We ran HSE06 with spin-orbit coupling on Ag3AsSe3 in R3c and found that its theoretical E_g is 1.46 eV. We ran HSE on Mg31AuC48 in Cm and found that its theoretical E_g is 0.76 eV. When Zn₃Sb₂O₈ in C2/c, no. 15 is calculated with HSE, the theoretical E_g is 3.41 eV. When La2(CN2)3 in C2/m is calculated with HSE, the theoretical E_g is 3.80 eV. When Bi4CdSe7 in P-3m1 (no spin) is calculated with r²SCAN+D4, the theoretical E_g is 0.75 eV. We ran r²SCAN on FeAsSe in P2₁/c, no. 14 and found that its theoretical E_g is 0.95 eV. In experiments on it, the band gap is 0.6 eV (Arrhenius slope of resistivity). We ran r²SCAN on Ba₃Cu₄Sb₄ in C2/m, no. 12 and found that its theoretical E_g is 0.00 eV. When Ag₂CdSiS₄ in Pmn2₁, no. 31 is calculated with DD-RSH-CAM with spin-orbit coupling, the theoretical E_g is 2.75 eV. As measured, it has a band gap of 2.56 eV (powder, diffuse reflectance). We ran r²SCAN+rVV10 on Bi₂₄PdAs₇S₄₈ in P1, no. 1 and found that its theoretical E_g is 0.59 eV. We ran r²SCAN+rVV10 on TlBa₈Ag₇Te₈F₈ in I4̄m2, no. 119 and found that its theoretical E_g is 1.55 eV. When Hf₅MoN₆ in C2/m, no. 12 is calculated with r²SCAN, the theoretical E_g is 0.00 eV. We ran r²SCAN on Tb₂Tl in Pmmn, no. 59 (remark: 4f levels left out) and found that its theoretical E_g is 0.00 eV. We ran r²SCAN+rVV10 on Hg₂SnSiP₄ in I4̄, no. 82 and found that its theoretical E_g is 0.84 eV. We ran HSE on NaTbO₂ in I4₁/amd, no. 141 (remark: 4f levels left out) and found that its theoretical E_g is 5.63 eV. When Sr2Pd2Si in C2/c is calculated with r²SCAN+rVV10, the theoretical E_g is 0.00 eV. When forsterite (Mg₂SiO₄) in Pnma, no. 62 is calculated with r²SCAN0, the theoretical E_g is 8.07 eV. Measurements on Mg2SiO4 (Pnma) find a band gap of 8.7 eV (forsterite, 300 K, normal-incidence specular reflectance).